Computed values

Within r2SCAN+rVV10, harmonic, La2CrN3 (Immm) is found to have a min ω_opt(Γ) (r2SCAN, < 0 if imaginary) of 109 cm^-1, a highest zone-centre mode frequency from r²SCAN, neglecting LO–TO splitting of 539 cm^-1, a min. cell-doubling phonon freq. (r2SCAN, imaginary as negative) of 80 cm^-1, a softest unstable phonon frequency calculated with the r2SCAN functional (negative, or 0 if there is none) of 0 cm^-1, a highest phonon frequency calculated with r2SCAN of 584 cm^-1 and a r²SCAN mean phonon frequency of 272 cm^-1.
Sr5Fe5O14(11-1) surface (#12) was studied in r2SCAN, where its surface energy γ equals 1.12 J/m².
Within a hydrogen-like model (on r2SCAN's band mass), Li_{i} in ordered GaSb0.125As0.875 (#216) (remark: a hydrogen-like estimate) is found to have an E_C − E_D of 0.01 eV and an energy separation between the deepest defect level and the nearest band edge of 0.01 eV.
Within r2SCAN, Tb(SeO3)F(001) surface (#11) is found to have a surface energy γ of 0.65 J/m².
TlCu15Zn8Ge8S32 (#81) was studied in r2SCANh, where its calculated band gap equals 1.09 eV.
Cu3GeS4 (#121) was studied in r2SCAN+rVV10, where its modulus of rigidity equals 34 GPa and its Young's modulus equals 90 GPa.
V_{Se} (q = 0) in Zn3Al2Se6 (#146) was studied in r2SCAN+rVV10, where its change in total supercell magnetisation on introducing a vacancy equals 0.00 μB.
Within r2SCANh, IrN2 (#14) is found to have a formation enthalpy of 0.31 eV/atom.
Measurements on Ga2O3 (C2/m) find a volume of 10.44 Å³/atom (273 K, diffraction). Within r2SCAN+U, corundum-type Ga2O3 is found to have a cell volume per atom of 9.6 Å^3/atom.
Within a fit to the RPA's screening (on r2SCAN's bands), Ag2ZnIn2S5 (C2221) is found to have a range-separation parameter of 1.24 Å⁻¹.
Pr24Mg7Mo (P4/mmm) was studied in PBEsol (remark: 4f moments left out), where its magnetic moment equals 0.00 μB per atom.
Within r2SCAN, Sc4NiCd (F-43m) is found to have an E_form of the lowest-energy stoichiometric antisite pair of 0.87 eV.
Within PBEsol, Sc4Te2Se (R-3m) is found to have a formation enthalpy of -1.09 eV/atom.
Within r2SCAN, Ba8La15TiO32 (#12) is found to have a modulus of rigidity of 27 GPa and a Young's modulus of 74 GPa.
YNi4In6(301) surface (#121) (non-spin-polarized) was studied in r2SCAN, where its surface energy γ equals 1.30 J/m².
Ca2Pt2Al (Fdd2) was studied in r2SCAN, where its modulus of rigidity equals 36 GPa and its Young's modulus equals 95 GPa.
Within r2SCAN, Ni8Pd3As4(110) surface (#225) (non-spin-polarized) is found to have a surface energy γ of 1.52 J/m².
Within LDA, a single niobium impurity atom in Zr3InN (#63) is found to have a solution energy of Nb relative to its pure element of 0.42 eV, a solution energy of Nb referenced to its chemical potential at saturation of 0.42 eV and a Nb impurity relaxation volume Ω_rel of -3.7 Å^3.
ordered Zr0.75Ti0.25C (#166) was studied in r2SCAN, where its bulk modulus equals 235 GPa.
Within OFR2, H_{i} in Pd21Pb2P6 (#225) is found to have a total magnetic moment of the cell with one extra H atom relative to the pristine cell of 0.00 μB.
Within r2SCAN, Nb3N2(10-11) surface (#167) is found to have an E_vac − E_F of 3.28 eV.
Within r2SCAN, against HSE06's band edges, Pd_{Al} in wurtzite AlN is found to have an E_C − E_D of 4.15 eV, an acceptor CTL w.r.t. VBM of 2.80 eV and an energy separation between the deepest defect level and the nearest band edge of 2.80 eV.
SrAlGeH (#156) was studied in r2SCAN+rVV10, where its magnetic moment equals 0.00 μB per atom.
Within r2SCAN+U, CsNiFeF6 (#74) is found to have a magnetic moment of 0.33 μB per atom.